Calculated properties

## C12H12N4O8P2Zn2 [P21/c, No. 14]
r2SCAN+rVV10 results
volume: 9.6 Å³/atom
measured: volume 10.00 Å³/atom (100 K, diffraction)

## C12H14CoLiN10O2 [C2/c, No. 15]
r2SCAN+rVV10 results
bulk modulus: 18 GPa

## CaCuGa2Al [I-4m2, No. 119]
r2SCAN results
electrons per atom (filled shells, Cu 3d): 9.7
band centre from the Fermi level (filled shells, Cu 3d): -3.09 eV
electrons per atom (filled shells, Ga 4s): 1.2
band centre from the Fermi level (filled shells, Ga 4s): -6.77 eV
electrons per atom (filled shells, Ga 4p): 2.7
band centre from the Fermi level (filled shells, Ga 4p): -2.62 eV

## Ag3RuCl8 [C222]
r2SCAN+rVV10 results
mean Bader charge (Ag): 0.73 e
mean Bader charge (Ru): 1.37 e
mean Bader charge (Cl): -0.45 e

## bismuthyl iodate (BiO(IO3)) [Pca21, No. 29]
r2SCAN with spin–orbit coupling results
valence spin splitting: 17 meV
conduction spin splitting: 44 meV
conduction spin splitting coefficient α: 0.31 eV Å

## LaAgSe2 [P212121, No. 19]
r2SCAN+rVV10 results
nearest neighbours (Ag–Se): 2.69 Å
nearest neighbours (La–Se): 2.94 Å

## SrZr6O2F22 [P63mc, No. 186]
r2SCAN results
nearest neighbours (Zr–O): 2.04 Å
nearest neighbours (Zr–F): 2.08 Å
nearest neighbours (F–F): 2.43 Å
nearest neighbours (Sr–F): 2.53 Å

## KCu2CrCl8 [P-1, No. 2]
HSE06 results
computed least direct gap: 2.74 eV